Benchmark for KBeP3O9 (P212121)

Volume
- calculated, r2SCAN+rVV10: 13.49 Å³/atom
- calculated, DFT (r2SCAN): 13.84 Å³/atom
- expt.: 13.77 Å³/atom (diffraction)